Simulation summary

Crystal, Symmetry, System, Theory, Remark, Result, lab value
tetragonal Au1 Ca2 Ga1 O4, "P4/mmm, #123", -, PBE+D4, doubtful: it includes the strain energy of another functional's geometry, energy of formation -1.7 eV/atom, -
monoclinic As1 Ga3 O12 P2, "C2, #5", "(001) plane strained biaxially by +1.6%, remaining dimensions unchanged", GGA-PBEsol, -, mean electron mass 0.60 m_e, -
Ba3Ti2SnO9, Pmm2, +4.5% uniaxial strain along [010], MACE-MPA-0 (machine-learned potential), -, "energy relative to the unstrained cell 15.06 meV/atom; uniaxial stress, positive in tension 7.408 GPa", -
rhombohedral Ni3 O6 Te1, "R3, #146", moments aligned ferromagnetically, GGA-PBEsol, -, largest spin moment on one atom 1.557 μB, "Ni3 O6 Te1 (R3): ordered moment = 2.03 μB (for Ni, neutron powder diffraction)"